Calculated properties

1. Mo1 Ni1 Si1 (space group #216): GGA-PBE mean density of states in a window of roughly ±0.2 eV centred on E_F 0.909 states/eV per atom, average v_F 1.990 10⁵ m/s, spin polarisation in the vicinity of the Fermi level 24.63 %, highest spin magnetic moment among all atomic sites 1.050 μB
2. BaSrHf2O6 (space group P4/mmm): SCAN (remark: doubtful: it includes the strain energy of another functional's geometry) E_f -3.74 eV/atom
3. Mn1 Se1 (space group #194): revPBE (remark: not the ground state) electronic density of states at the Fermi level N(E_F) 0.674 states/eV per atom, average v_F 3.261 10⁵ m/s, spin polarisation in the vicinity of the Fermi level 22.72 %, highest spin magnetic moment among all atomic sites 4.233 μB
4. Co3 Fe5 Ni2 (space group #65): EAM (force field) (remark: without LO-TO splitting) highest phonon wavenumber at q = 0 (without LO–TO splitting) 297 cm⁻¹
5. Ge1 Ni2 Si1 (space group #31), -1% axial strain in the [100] direction: PET-OMAD-S (machine-learned potential) V/N 12.4 Å³ per atom
6. Mg1 Se8 Y4 Zn1 (space group #216): GGA-PBE calculated VBM–CBM gap 0.69 eV
7. L10 VIr (space group P4/mmm), +1.5% biaxial strain in the (001) plane: r²SCAN mean density of states in a window of roughly ±0.2 eV centred on E_F 1.075 states/eV per atom, average v_F 4.196 10⁵ m/s, mean in-plane stress (negative in compression) 6.581 GPa
8. Hf3GeO8 (space group P-4m2): MACE-MPA-0 (machine-learned potential) V/N 11.1 Å³ per atom
9. Ga2 N4 Nb1 Ta1 (space group #156), P3m1 configuration, 10% heteroatomic pairs: DFT-LDA (remark: doubtful: it includes the strain energy of another functional's geometry) ΔE relative to the P-6m2 ordered structure (40% unlike pairs) 72.57 meV/atom
10. BiNbSi2 (space group P63mc): PBE+D3(BJ) V/N 25.6 Å³ per atom
11. zinc-blende HfC (space group #216), +2.4% axial strain in the [111] direction: rev-vdW-DF2 min. optical phonon freq. at Γ (imag. as negative) 545.6 cm⁻¹
12. Mg1 S1 (space group #156), -1% biaxial strain parallel to (0001): GGA-PBE (remark: without LO-TO splitting) highest phonon wavenumber at q = 0 (without LO–TO splitting) 414 cm⁻¹ [experimental value: unstrained Mg1 S1 (Fm-3m): highest zone-centre phonon = 240 cm⁻¹ (infrared spectroscopy)]
13. BaSrZr2O6 (space group P4/mmm), +2% biaxial strain in the (001) plane, other dimensions held: PET-OMAD-S (machine-learned potential) strain energy 13.04 meV/atom, mean in-plane stress (negative in compression) 6.894 GPa
14. Al3 Ga1 O6 (space group #148), R-3 configuration, 29% heteroatomic pairs: GGA-PBEsol ΔE vs. R3 order 1.462 meV/atom
15. B2PN (space group P-4m2): GGA-PBEsol Debye temperature from elastic constants 1305 K
16. Co1 Pt1 Si4 (space group #166): PET-OMat-S (machine-learned potential) B_0 163 GPa
17. Ge1 Hf1 O4 (space group #65): GGA-PBEsol electron band mass 0.33 m0
18. Fe1 Mn2 Ni4 Pt1 (space group #25): GGA-PBEsol total magnetic moment per atom 1.24 μ_B/atom
19. I1 P1 Ta1 (space group #187): PBE+D3(BJ) E_f -0.29 eV/atom
20. Te2 W1, two-dimensional (2D) nanosheet, in-plane uniaxial ε = -1.6%, ⊥ shortest lattice translation: Stillinger-Weber (force field) min. optical phonon freq. at Γ (imag. as negative) 111.1 cm⁻¹
21. Hf1 O8 Ti1 Zr2 (space group #71), -0.8% biaxial strain parallel to (001): PET-MAD-S 1.6+D3(BJ) (machine-learned potential) strain energy 2.988 meV/atom, mean in-plane stress (negative in compression) -5.026 GPa
22. calcite-type FeCO3, ferromagnetic: HSE03 total magnetic moment per atom 0.80 μ_B/atom
23. Nb1 O6 Ru1 Sr2 (space group #123): PW91 (remark: doubtful: it includes the strain energy of another functional's geometry) E_f -2.57 eV/atom
24. TiSiC2 (space group P63mc): MACE-MPA-0 (machine-learned potential) Hill shear modulus 56.95 GPa, modulus of elasticity (Hill average) 149.9 GPa, C11 293.1 GPa, C12 134.8 GPa, C13 113.8 GPa, C33 113.3 GPa
25. Ge1 S4 Sn1, two-dimensional (2D) nanosheet, keeping the SnGeSe4 lattice: HSE06+D3(BJ) calculated smallest valence-to-conduction band gap at the same k-point 2.004 eV
26. Ca1 Cr2 O5 Sr1 (space group #47): r2SCAN+rVV10 (remark: not the ground state) total magnetic moment per atom 0.58 μ_B/atom
27. Ca2MnGaO5 (space group Cc): r²SCAN calculated lowest unoccupied minus highest occupied band energy on the Brillouin-zone sampling grid (can exceed the band gap, 0 if smaller than 0.1 eV) 0.00 eV
28. Al1 N3 P2 (space group #42): DFT-LDA mean density of states in a window of roughly ±0.2 eV centred on E_F 0.154 states/eV per atom
29. Ba2TiSnO6 (space group P4/mmm), +2% uniaxial strain along [001], other dimensions held: r2SCAN+rVV10 calculated VBM–CBM gap 2.80 eV
30. Mo1 O5 W1 (space group #107): SCAN (remark: doubtful: it includes the strain energy of another functional's geometry) E_f -1.96 eV/atom
31. Ca1 O5 Ti2 (space group #63): DFT-LDA E_f -3.40 eV/atom
32. H2 O3 Te1 (space group #1), under 10 GPa: AM05 electron band mass 0.69 m0